First-principles data

formula & space group & case & functional & remark & result & experiment \\
\hline
AcHO2 & P21/m, monoclinic & - & MACE-MPA-0 (machine-learned potential) & - & compression modulus 78 GPa & - \\
ordered Mg1.5Zn1.5Ga (010) surface & Cmcm, orthorhombic & 10.2 Å thin film & PBEsol & - & surface formation energy 0.8 J/m2 & - \\
ordered W0.5Mo0.5S1.25Te0.75 & P3m1, trigonal & neutral antisite S on the Te sublattice (site 2 of 3), periodic cell with 48 atoms & HSE06 & - & computed largest spacing between adjacent energy levels near the Fermi level 0.328 eV; computed electronic gap between occupied and empty levels 0.328 eV & - \\
AuAgCuIn3 & C2/m & (110) surface, 14.1 Å film & GAM & - & computed electronic band gap 0.0 eV & - \\
KHoS2 & R-3m, rhombohedral & - & SOGGA & not the ground state & largest local magnetic moment (spin contribution) 3.781 μB & - \\
ordered Zn1.5Cd0.5TaN3 & C2, monoclinic & - & PET-OMAD-S (machine-learned potential) & - & compression modulus 96 GPa & - \\
Ti3Co5Al2 & P4/mmm, tetragonal & - & BEEF-vdW & - & computed electronic band gap 0.0 eV & - \\
RhPt2 & - & thin (001)-oriented layer, thickness ≈ 12 Å, Ni substituted for the outermost Pt & PBEsol & - & work function Φ 5.0 eV & - \\
AlB5P5As & Pm, monoclinic & neutral B vacancy (site 5 of 5), periodic cell with 24 atoms & PBEsol & - & N(E) within ~0.4 eV of E_F 0.191 states/eV per atom & - \\
NbVMo2F12 & I4/mmm & - & PET-OMat-S (machine-learned potential) & not the ground state & highest zone-center phonon frequency of the computed cell 630.3 cm-1 & - \\
ScNbO4 & Cmcm & - & HSE06 & - & enthalpy of formation -3.2 eV per atom & - \\
La5YSb6 & C2/m & neutral Sb vacancy (site 1 of 2), 36-atom cell, from the pure elements & PBEsol & - & formation energy 3.0 eV & - \\
brownmillerite-type Ca2Al2O5 & - & Pd dopant on a Ca site, doped with 25% palladium & HSE06 & - & computed largest spacing between adjacent energy levels near the Fermi level 2.445 eV; computed electronic gap between occupied and empty levels 2.445 eV; total spin moment per cell 2 μB; largest local magnetic moment (spin contribution) 1.354 μB & - \\
BaMo3Se3 (0001) surface & P63/m, hexagonal & 11.2 Å thin film & HISS & - & work function Φ 3.1 eV & - \\
Zn2In2S5 & R3m & - & rev-vdW-DF2 & - & volume 22 A^3/atom & volume = 22.00 Å³/atom (diffraction) \\
Mg3Zn4O7 & Imm2, orthorhombic & N dopant on an O site (site 4 of 4), 1 of 14 replaced & DD-r2SCANH & - & computed electronic gap between occupied and empty levels 3.403 eV; total spin moment per cell 1 μB; largest local magnetic moment (spin contribution) 0.700 μB & - \\